crystal, symmetry, case, method, remark, result, experimental value
TaW7, C2/m, -, SCAN, -, density of electronic states g(E) within roughly 0.2 eV on either side of the Fermi level 0.371 states/eV per atom, -
Sr₂RuAlO₆, "Fm3̄m, #225", -, HSE06, not the ground state, calculated E_g 1.83 eV, -
Pb3Ti2O5F4, I4/mmm, at 4 GPa, PBEsol, -, V/N 12.3 Å³/atom, -
In2Al4N3As3, Cm, on the lattice of Ga2Al4N3As3, r2SCAN, doubtful: the result may have an error that comes from the set-up or the analysis, mean first-shell distance at the In site 2.308 Å, -
SrAuGe2, Cmcm, +2% biaxial strain in the (001) plane, MACE-MPA-0 (machine-learned potential), -, E_strain 4.072 meV atom⁻¹; direction-averaged in-plane stress σ_ip (positive for tension) 1.343 GPa, -
TaCoSe₅, "Cmcm, #63", +2.25% [100] uniaxial strain, r²SCAN+rVV10, -, V/N 21.0 Å³/atom, -
In₂GaAl₂As₅, "I4̄m2, #119", -, PET-OMAD-S (machine-learned potential), -, V/N 24.9 Å³/atom, -
YHf₄Ni₅, "P4/mmm, #123", -, PBEsol, -, V/N 16.0 Å³/atom, -
FeCoSn4, I422, -, WC, -, magnetic moment per atom 0.14 Bohr magnetons per atom, -
CsRbVF₂Br₄, "I4̄m2, #119", -, HSE06, -, magnetic moment per atom 0.11 Bohr magnetons per atom, -
C₄H₃N₃, "Pc, #7", -, DD-RSH-CAM, -, calculated E_g 7.37 eV, -
SnPt₂S₃Se₃, "P3m1, #156", -, r2SCAN, -, electron effective mass m* 0.50 m_0, -
InGaZnO₄, "R3m, #160", -, r2SCAN, -, formation energy from the elements -1.88 eV per atom, -
Al₄GaN₅, "I4̄m2, #119", -, PET-OMAD-S+D3(BJ) (machine-learned potential), without LO-TO splitting, highest phonon wavenumber at q = 0 (without LO–TO splitting) 839 cm^-1, -
AgAuNiSn, "P3m1, #156", at 5 gigapascals, r²SCAN-L, -, density of electronic states g(E) within roughly 0.2 eV on either side of the Fermi level 0.399 states/eV per atom, -
Ga₄As₃Bi, "Amm2, #38", ordered Pm structure, r2SCAN, -, density of electronic states g(E) within roughly 0.4 eV on either side of the Fermi level 0.035 states/eV per atom; energy difference ΔE with respect to the Amm2 ordered configuration 0.000 meV atom⁻¹, -
CsAuMnTe₂, "Cmme, #67", parallel spin configuration, LDA, -, magnetic moment per atom 0.99 Bohr magnetons per atom, -
C₄O₂Se₄, "P2₁/c, #14", -, r²SCAN+D4, -, hole eff. mass (directional harmonic avg.) 3.158 m_0, -
BeSe2, Pa-3, at 2 GPa, PET-MAD-S 1.6 (machine-learned potential), -, V/N 16.9 Å³/atom, -
RbLa2TlSe4, P-6m2, -, PET-OMAD-S (machine-learned potential), -, V/N 31.8 Å³/atom, -
CaCo₂Ge₂, "I4/mmm, #139", -, PBEsol+U+SOC, -, calculated E_g 0.00 eV, -
BaCu₃O₄, "Cmmm, #65", -0.75% [100] uniaxial strain, PBEsol, -, V/N 14.7 Å³/atom, unstrained BaCu3O4 (Cmmm): volume = 14.80 Å³/atom (diffraction)
La₆BiSbO₆, "Cm, #8", -, r2SCAN, -, V/N 22.3 Å³/atom, -
C₁₂H₁₆Cl₂AuN₄O₂, "P1̄, #2", at 4 gigapascals, HSE06+D3(BJ), -, calculated E_g 0.00 eV, -